FePt5 (Cmmm), spins ferromagnetic by PBEsol -> calculated band gap 0.00 eV
Zr2TiS2Se4 (#156) by HSE06+D3 -> calculated band gap 0.57 eV
zirconium monosulfide (ZrS) (#129), -1% strain applied along the [100] axis by HSE12s -> calculated band gap 0.00 eV; vs expt.: unstrained ZrS (NaCl type, Fm-3m): band gap = 0 eV (a metal, no gap)
TiWAl6 (#12), +0.5% strain applied along the [100] axis by PBEsol -> calculated band gap 0.00 eV
VFeNi2 (P4/mmm), -0.5% biaxial strain in the (001) plane by PBEsol+SOC (remark: doubtful) -> calculated band gap 0.00 eV
In3Al4As6Sb (#44), at the lattice parameters of Ga3Al4As6Sb by HSE06 -> calculated band gap 1.42 eV
La4BiS7 (#115) by HSE06 -> calculated band gap 0.00 eV
Zr2CoNi3Ge3 (#38), (001)-plane biaxial strain: +2% by r2SCAN+SOC -> calculated band gap 0.00 eV
D019 Ni3In, 12 GPa by HSE06 -> calculated band gap 0.00 eV; vs expt.: Ni3In (P63/mmc) at ambient pressure: band gap = 0 eV (a metal, no gap)
Sr2CN2H2 (#164) by PBEsol -> calculated band gap 2.86 eV
ordered Hf0.5Zr0.5WC2 (#10) by HSE06 -> calculated band gap 0.00 eV
La4PdPt3Si4 (#5), (001)-plane biaxial strain: +2% by mBEEF -> calculated band gap 0.00 eV
C7H5P (Pc), at 0.5 GPa by HISS -> calculated band gap 3.82 eV
Ba3Sc2ZrO9 (#164) by PBEsol -> calculated band gap 0.00 eV
Co2FeAl (Fm-3m) by HSE06 -> calculated band gap 0.00 eV
CSe2 (P42/mnm), at 1 GPa by HSE06+D3 -> calculated band gap 2.79 eV
KAlTe2 (#84), (001)-plane biaxial strain: +1.5% by M08-SO -> calculated band gap 4.30 eV
PuMn2 (#227) by r²SCAN -> calculated band gap 0.00 eV
Fe6CoNi5 (P2/m), at 9 GPa by PBEsol -> calculated band gap 0.00 eV
Mg3MoN4 (#31), (010)-plane biaxial strain: +0.75% by GLLB-SC -> calculated band gap 4.98 eV
Ge7Si5 (#6) by HSE12s -> calculated band gap 0.93 eV
La3AuO6 (P2/m) by PBEsol0 -> calculated band gap 4.02 eV
In2AlSb3 (Cmcm) by LDA -> calculated band gap 0.00 eV
AgCu (#123) by MN12-SX -> calculated band gap 0.00 eV